Simulation summary

Within DFT (LDA), the Fe-Pt compound FePt3 (I4/mmm) is found to have a net spin moment of 0.9 μB/atom. Experiment gives Fe0.25Pt0.75 (alloy, Fm-3m) a saturation moment per atom of 0.94 μB (4.2 K, magnetization). Na2SrPbBr6 (sodium strontium lead bromide) (R3) was studied in DFT (r2SCAN), where its mean atomic volume equals 34 Å3/atom. Within DFT (r2SCAN), ZnRhF6 (zinc rhodium fluoride) (R-3) (+2.4% biaxial strain in the (0001) plane) is found to have a minimum optical phonon frequency ω_min at the Γ point (imaginary modes negative) of 128.1 cm-1. Ca2Ga2In (Immm) was studied in WC, where its electronic DOS in a window of about ±0.2 eV centered on the Fermi energy equals 0.631 states/eV per atom.